First-principles data

Task: estimate the TASK result for manganese cobalt germanide (MnCo<sub>2</sub>Ge) (Fm-3m, cubic) (+1.6% biaxial strain parallel to (001), zero out-of-plane strain) (remark: doubtful: the run may have ended in a false, metastable or unconverged electronic or spin state).
Answer: net spin moment 1.4 μB per atom
When unstrained MnCo2Ge (Fm-3m) is measured, the saturation moment per atom is 1.278 μB (saturation magnetisation).

Q: What does BEEF-vdW give for intermetallic Pu<sub>4</sub>LuCo<sub>3</sub> (I4/mcm, tetragonal) (remark: doubtful)?
A: The net spin moment is 2.7 μB per atom.

Q: What does DFT (PBEsol) give for cesium potassium nickel fluoride (Cs<sub>2</sub>KNiF<sub>6</sub>) (Fm-3m, cubic)?
A: The net spin moment is 0.1 μB per atom.

Task: estimate the DFT (PBEsol) result for iron silicide (Fe<sub>5</sub>Si) (P-3m1, trigonal) (+0.5% (0001) biaxial strain).
Answer: net spin moment 1.6 μB per atom

Task: estimate the OFR2 result for VB2F8 (C2/m).
Answer: net spin moment 0.3 μB per atom

Task: estimate the r2SCAN meta-GGA result for Fe2Pt2Ni3 (Cmmm).
Answer: net spin moment 1.2 μB per atom

Q: What does mBEEF give for intermetallic Cr<sub>3</sub>Fe<sub>5</sub> (Cmmm, orthorhombic) (+1% (001) biaxial strain) (remark: doubtful)?
A: The net spin moment is 0.7 μB per atom.

Q: What does BEEF-vdW give for intermetallic TaMnPd<sub>2</sub> (I4/mmm, tetragonal) (remark: not the ground state)?
A: The net spin moment is 0.7 μB per atom.

Task: estimate the DFT (PBEsol) result for CuMnO2 (P-1).
Answer: net spin moment 0.0 μB per atom

Q: What does HSEsol give for intermetallic Co<sub>2</sub>AgCu (Pmma, orthorhombic) (remark: doubtful: the cells may be in different spin or electronic states, so their differences needn't come from the stated change)?
A: The net spin moment is 1.0 μB per atom.

Q: What does WC give for intermetallic Fe<sub>5</sub>Pt<sub>6</sub>Mn (Cmmm, orthorhombic)?
A: The net spin moment is 1.7 μB per atom.

Q: What does N12 give for Fe2PtPd (Pmmm)?
A: The net spin moment is 1.6 μB per atom.

Q: What does DFT (PBEsol) give for intermetallic Ni<sub>3</sub>Fe (I4/mmm, tetragonal) (at the lattice parameters of Ni<sub>3</sub>Sn)?
A: The net spin moment is 1.2 μB per atom.
As measured, unstrained Fe0.25Ni0.75 (Pm-3m) has a saturation moment per atom of 1.22 μB (single crystal, 300 K, atomically ordered, volume magnetization).

Q: What does TASK give for manganese nickel antimonide (MnNiSb<sub>2</sub>) (P-3m1, trigonal) (remark: not the ground state)?
A: The net spin moment is 1.1 μB per atom.

Q: What does r2SCAN meta-GGA give for intermetallic PuRu (Pm-3m, cubic) (remark: doubtful)?
A: The net spin moment is 2.1 μB per atom.

Task: estimate the DFT-LDA result for rutile VO2 (P42/mnm) (spins 90° spiral).
Answer: net spin moment 0.0 μB per atom

Q: What does HSE06 hybrid DFT give for hafnium titanium vanadium telluride (HfTiVTe<sub>6</sub>) (P3m1, trigonal)?
A: The net spin moment is 0.1 μB per atom.

Q: What does PBEsol+SOC give for manganese bismuth oxide (MnBiO<sub>4</sub>) (I4<sub>1</sub>/amd, tetragonal) (ferromagnetic alignment)?
A: The net spin moment is 0.3 μB per atom.

Q: What does DFT (PBEsol) give for intermetallic NbCo<sub>2</sub>Pt (Fm-3m, cubic)?
A: The net spin moment is 0.2 μB per atom.

Task: estimate the DFT (PBEsol) result for rubidium chromium telluride (Rb<sub>3</sub>CrTe<sub>4</sub>) (I-43m, cubic) (-0.5% (001) biaxial strain).
Answer: net spin moment 0.1 μB per atom

Task: estimate the DFT (PBEsol) result for Co2ScO6 (P-31m) (on the lattice of Co2BiO6).
Answer: net spin moment 0.3 μB per atom

Q: What does DFT (PBEsol) give for intermetallic Ti<sub>6</sub>Co<sub>5</sub>Fe (Immm, orthorhombic)?
A: The net spin moment is 0.3 μB per atom.

Task: estimate the HSE12s result for B20-type manganese monogermanide (+3% [001] uniaxial strain).
Answer: net spin moment 1.6 μB per atom
Experimentally, unstrained MnGe (cubic B20 (FeSi type), P213) has a saturation moment per atom of 1 μB (ceramic, high-field magnetisation).

Q: What does HSE06 hybrid DFT give for intermetallic Ni<sub>5</sub>AuIn<sub>2</sub> (I4/mmm, tetragonal) (at the lattice parameters of CoNi<sub>5</sub>In<sub>2</sub>) (remark: doubtful: it relaxed to a cell whose proportions differ from the given one's by over 8%)?
A: The net spin moment is 0.4 μB per atom.